rhombohedral calcium tungsten oxide (CaW6O12) (R-3, rhombohedral); r²SCAN; formation enthalpy -2.16 eV per atom
orthorhombic K2GeSb2 (Ibam, orthorhombic); r2SCAN+rVV10; cell volume per atom 36.4 Å3/atom
hexagonal Ta4C3P (P63/mmc, hexagonal), (10-10) surface; r2SCAN+rVV10; surface energy 2.66 J/m2
monoclinic bismuth scandium oxide (BiScO4) (P2/c, monoclinic), bands: hse06, direction: fastest, kelvin: 300, field: 300, length: 50; ensemble Monte Carlo (on r2SCAN's valleys corrected by HSE06); maximum of the electron velocity–field curve 1.54 10⁷ cm/s; electric field to reach 90% of the maximum electron drift velocity 260 kV/cm; relative decrease in electron velocity between the peak-velocity field and twice that field 13 %; electron drift velocity v_d at E = 300 kV/cm 1.45 10⁷ cm/s; average carrier energy for electrons under a 300 kV/cm applied field 0.106 eV; average electron velocity over the first 50 nm at 300 kV/cm 1.42 10⁷ cm/s
FeNbO4 (P21/c); r2SCAN+U; cell volume per atom 11.2 Å3/atom [expt.: FeNbO4 (P2/c): volume = 10.82 Å³/atom (diffraction)]
cubic Si5As6H2 (I-43m, cubic); a learned potential, harmonic, on a structure that the potential relaxed and DFT didn't; lowest zone-center optical phonon frequency (MLIP, imaginary shown as negative) 55 cm-1; ω_max(Γ) (MLIP, no LO-TO splitting) 2186 cm-1; minimum phonon frequency over cell-doubling q-points with a machine-learned interatomic potential (negative values denote imaginary frequencies) 34 cm-1; MLIP minimum phonon frequency ω_min (negative if imaginary, otherwise 0) 0 cm-1; highest phonon frequency from a machine-learned interatomic potential 2188 cm-1; average vibrational frequency calculated with a machine-learned force field 378 cm-1
orthorhombic lanthanum telluride (La2Te3) (Pnma, orthorhombic); r2SCAN+rVV10; magnetization M 0.00 Bohr magnetons per atom
rhombohedral intermetallic Cs6CdTl6Pb6 (R-3, rhombohedral); r²SCAN; B_0 14 GPa